* GaInN2 (space group P3m1), neutral In vacancy (VIn), 36-atom cell: PBE+D3(BJ) theoretical largest energy gap near the Fermi level 0.220 eV, theoretical energy separation between the highest filled and lowest empty states 0.220 eV; vs expt.: In0.5Ga0.5N (alloy, wurtzite, P63mc): band gap = 1.75 eV (film, 295 K, optical absorption)
* Sn3GeSi2N8 (space group Pm), neutral Si-on-Sn antisite (site 1 of 3), 28-atom cell: GGA-PBE theoretical largest energy gap near the Fermi level 1.473 eV, theoretical energy separation between the highest filled and lowest empty states 1.473 eV